When monoclinic ThK4O4 [C2/m, No. 12] is calculated with HSE06, the calculated VBM–CBM gap is 2.59 eV.
When rhombohedral CaLi4P2 [R-3m, No. 166] is calculated with GW (G0W0 from r2SCAN), the calculated VBM–CBM gap is 2.26 eV.
When tetragonal ZrRb4Te4 [P42/nmc, No. 137] is calculated with HSE06, the calculated VBM–CBM gap is 3.05 eV.
When cubic GaMn4CuS8 [F-43m, No. 216] is calculated with r²SCAN, the calculated VBM–CBM gap is 0.00 eV.
When Rb3Ag2F6 [C2/c] is calculated with HSE06, the calculated VBM–CBM gap is 2.50 eV.
We ran HSE06 on monoclinic Sn2Mg2As3P [C2, No. 5] and found that its calculated VBM–CBM gap is 1.44 eV.
When Ba2LuTaO6 [Fm-3m] is calculated with HSE06, the calculated VBM–CBM gap is 5.05 eV.
We ran r²SCAN on rhombohedral Co3FeDy2 [R-3m, No. 166] (remark: 4f levels left out) and found that its calculated VBM–CBM gap is 0.00 eV.
We ran HSE06 on Li3AuS2 [Ibam] and found that its calculated VBM–CBM gap is 2.80 eV.
When orthorhombic Zn4Te3S [Pmn21, No. 31] is calculated with HSEsol, the calculated VBM–CBM gap is 2.30 eV.
When EuGe2-type CaSi2 [P-3m1] is calculated with r²SCAN, the calculated VBM–CBM gap is 0.00 eV. Experimentally, CaSi2 (6-layer polytype, R-3m) has a band gap of 0 eV (metallic, no gap).
When Ca3Mo2O7 [Cmc21] is calculated with HSE06, the calculated VBM–CBM gap is 1.55 eV.
When monoclinic U2V2O11 (uranyl divanadate) [P21/c, No. 14] is calculated with HSE06, the calculated VBM–CBM gap is 4.21 eV.
We ran r2SCAN+rVV10 on monoclinic Sc2Si2O7 (scandium disilicate) [P21/c, No. 14] and found that its calculated VBM–CBM gap is 5.24 eV.
We ran r2SCAN+rVV10 on cubic Ni5Se8 [F-43m, No. 216] and found that its calculated VBM–CBM gap is 0.00 eV.
We ran DD-r2SCANH on NiAs-type magnesium sulfide and found that its calculated VBM–CBM gap is 5.33 eV.
We ran r²SCAN on MoPt [Pmma] and found that its calculated VBM–CBM gap is 0.00 eV.
When tetragonal ZnCdTe2 [I-42d, No. 122] is calculated with evGW0, the calculated VBM–CBM gap is 2.13 eV.
We ran r2SCANh on TmCuSe2 [P3m1] (remark: 4f levels left out) and found that its calculated VBM–CBM gap is 2.05 eV.
We ran G0W0 with spin-orbit coupling on rhombohedral AlSe (aluminum monoselenide) [R3m, No. 160] and found that its calculated VBM–CBM gap is 2.41 eV.
When rhombohedral Sc2O3 (scandium oxide) [R-3c, No. 167] is calculated with HSE06, the calculated VBM–CBM gap is 6.03 eV. In the lab, Sc2O3 (Ia-3) shows a band gap of 6.0 eV (approximate).
When tetragonal Ru2MgO6 [P42/mnm, No. 136] is calculated with HSE06, the calculated VBM–CBM gap is 1.34 eV.
We ran HSE06 on trigonal TiIn2F6 [P-3m1, No. 164] and found that its calculated VBM–CBM gap is 3.61 eV.
We ran HSE06 on CaPbTe2 [I41/amd] and found that its calculated VBM–CBM gap is 1.90 eV.